Comparing methods with experiment: volume

C16H16Cl2N4O6 (P-1)
- calculated, r2SCAN+rVV10: 10.31 Å³/atom
- lab: 10.87 Å³/atom (213 K, diffraction)

rock-salt GdSb
- calculated, r2SCAN+rVV10: 30.31 Å³/atom
- calculated, MACE-MPA-0 (machine-learned potential): 30.84 Å³/atom
- calculated, LDA: 28.65 Å³/atom
- calculated, r2SCAN: 30.77 Å³/atom
- lab: 30.04 Å³/atom (diffraction)

KBCF6 (P21/c)
- calculated, r2SCAN: 13.23 Å³/atom
- lab: 13.65 Å³/atom (diffraction)

LaMnSi2 (Cmcm)
- calculated, PBEsol: 17.95 Å³/atom
- calculated, PBE: 18.55 Å³/atom
- calculated, r2SCAN: 19.63 Å³/atom
- calculated, SevenNet-0 (machine-learned potential): 18.58 Å³/atom
- calculated, SevenNet-l3i5 (machine-learned potential): 18.57 Å³/atom
- calculated, revTPSS: 18.1 Å³/atom
- calculated, SOGGA: 17.76 Å³/atom
- calculated, HSE06: 20.06 Å³/atom
- lab: 18.86 Å³/atom (293 K, diffraction)

NaY(IO3)4 (Cc)
- calculated, r2SCAN+rVV10: 14.83 Å³/atom
- lab: 15.15 Å³/atom (293 K, diffraction)

Cu5(NH3)4(CN)6 (P21/c)
- calculated, r2SCAN+rVV10: 10.4 Å³/atom
- lab: 11.46 Å³/atom (295 K, diffraction)

(NH4)2C8O4F4 (C2/m)
- calculated, r2SCAN+rVV10: 8.79 Å³/atom
- lab: 9.36 Å³/atom (293 K, diffraction)

KGa(SeO3)2 (Pnma)
- calculated, r2SCAN: 14.69 Å³/atom
- lab: 14.53 Å³/atom (173 K, diffraction)

Ho2SiO4S (Pbcm)
- calculated, r2SCAN: 13.68 Å³/atom
- lab: 13.92 Å³/atom (diffraction)

C6H8CuN10O2 (P21/c)
- calculated, r2SCAN+rVV10: 9.11 Å³/atom
- lab: 9.53 Å³/atom (293 K, diffraction)

MgAg2Zn (Fm-3m)
- calculated, WC: 16.31 Å³/atom
- calculated, r2SCAN: 16.55 Å³/atom
- calculated, LAK: 17.8 Å³/atom
- calculated, PBEsol: 16.22 Å³/atom
- calculated, PBE: 17.15 Å³/atom
- calculated, vdW-DF-cx: 16.54 Å³/atom
- calculated, PET-OMAD-S (machine-learned potential): 16.2 Å³/atom
- calculated, LDA: 15.52 Å³/atom
- lab: 16.78 Å³/atom (diffraction)

NH4CH2O2N (Ibam)
- calculated, r2SCAN+rVV10: 7.63 Å³/atom
- lab: 7.86 Å³/atom (diffraction)